C in R-3m, +1.6% biaxial strain in the (0001) plane, other dimensions held
functional: PBE+D2
calculated band gap: 0.0 eV
experimental value: unstrained C (phase not stated): band gap 5.33 eV (insulating carbon (diamond))

Mn₂LiN₂F₂ in Cm, -0.5% biaxial strain in the (001) plane
functional: PBE+U
remark: not the ground state
calculated band gap: 0.7 eV

ZrGe₃O₈ in C222
functional: HSEsol
calculated band gap: 3.9 eV

ordered SnS₀.₅Se₀.₅ in R3̄m, on the lattice of Ge2SSe
functional: DFT (PBE)
remark: doubtful: the gap is so narrow that the bands may be crossed or inverted
calculated band gap: 0.1 eV

ordered Mg₀.₂₅Hg₀.₂₅Zn₀.₅O in P3m1
functional: hybrid DFT (HSE06)
calculated band gap: 0.9 eV

galena (lead(II) sulfide) in Fm3̄m, at 2 GPa
functional: DFT (PBE)
calculated band gap: 0.3 eV
experimental value: PbS (Fm-3m) at ambient pressure: band gap 0.42 eV (300 K)

Nb2AsP in Pc, +0.75% uniaxial strain along [001]
functional: DFT (r2SCAN)
calculated band gap: 0.0 eV

CdHgTe2 in P3m1, at 1 GPa
functional: hybrid DFT (HSE06)
calculated band gap: 0.5 eV

WMoSe4, sheet
functional: DFT (r2SCAN)
calculated band gap: 1.6 eV

Cd₂PbF₆ in I4/mmm
functional: HSE06@PBE
calculated band gap: 4.0 eV

NbSSe in P6̄m2, +1.5% uniaxial strain along [0001]
functional: DFT-LDA
calculated band gap: 0.0 eV

Al₇As₄Sb₃ in R3m, +1% biaxial strain in the (0001) plane
functional: hybrid DFT (HSE06)
calculated band gap: 1.2 eV
experimental value: Al7As4Sb3 (alloy, F-43m): band gap 1.64 eV (film, photocurrent spectrum)

ordered CdSe₀.₅Te₀.₅ in P3m1, +1.5% biaxial strain in the (0001) plane
functional: PBE0@PBE
calculated band gap: 1.5 eV

TaLaBa₂O₆ in Pmm2, at 2 GPa
functional: HSE06@PBE
calculated band gap: 4.5 eV

InGaO3 in R32, -1.5% biaxial strain in the (10-10) plane
functional: HSE06@PBE
calculated band gap: 3.3 eV
experimental value: unstrained InGaO3 (β-Ga2O3 type, C2/m): band gap 3.3 eV (approximate)

zincblende zinc oxide
functional: GW (G₀W₀@LDA)
calculated band gap: 2.2 eV
experimental value: band gap 3.27 eV (zinc blende)

CoIr₂Ru in C2/m, -0.8% biaxial strain in the (001) plane
functional: BLYP
calculated band gap: 0.0 eV

HfSSe, sheet
functional: DFT-LDA
calculated band gap: 0.5 eV

hexagonal diamond Si in P63/mmc
functional: GW (G₀W₀@PBEsol)
calculated band gap: 0.9 eV
experimental value: band gap 1.2 eV (4-layer polytype, optical transmission)

ordered In₀.₅Al₀.₅Bi in P4̄m2, +2.4% biaxial strain in the (001) plane, other dimensions held
functional: revPBE
calculated band gap: 0.0 eV

AlB₂N₃ in Cm
functional: HSE06@PBE
calculated band gap: 4.4 eV

α-GeSe in Pnma
functional: hybrid DFT (HSE06)
calculated band gap: 1.4 eV
experimental value: band gap 1.1 eV (orthorhombic distorted rocksalt)

ordered Ga₀.₂₅Al₀.₇₅N in P4̄3m, +1.6% biaxial strain in the (001) plane
functional: HSE06@PBE
calculated band gap: 4.5 eV
experimental value: Ga0.25Al0.75N (alloy, wurtzite, P63mc): band gap 5.25 eV (film, 300 K, deep-UV photoluminescence)

ordered Ge₁.₅Si₁.₅N₄ in Imm2
functional: HSE06@PBE
calculated band gap: 3.3 eV